First-principles data

Calculations on Si2C3 in #12 (-1% uniaxial strain along [100]) with PET-MAD-S 1.6+D3(BJ) (machine-learned potential) yield a volume of 9.7 Å³ per atom. Calculations on Cu3Ni3Sc2 in #155 with MACE-MPA-0 (machine-learned potential) yield a bulk elastic modulus of 119 GPa. Calculations on RhBiSe in P213 (+2% biaxial strain in the (111) plane) with HSE yield a length of lattice vector a of 6.344 Å, a density ρ of 10.18 g cm⁻³, an average nearest-neighbor distance of 2.599 Å, a shortest Se–X distance (X in the first shell) of 2.542 Å, a distance from Se to its farthest first-shell neighbor of 2.750 Å and an ε_zz (z normal to the (111) plane) of -1.570 %. In experiments on unstrained RhBiSe (P213), a = 6.283 Å. In experiments on unstrained RhBiSe (pyrite type, P213), the density is 10.47 g/cm³ (298 K, ordered, X-ray density). With HISS, we obtain for Al6Pd2Ni2Ca in #38 (on the lattice of CaNi2Pd2Ga6) a DOS near E_F (about ±0.4 eV) of 0.298 states/eV per atom.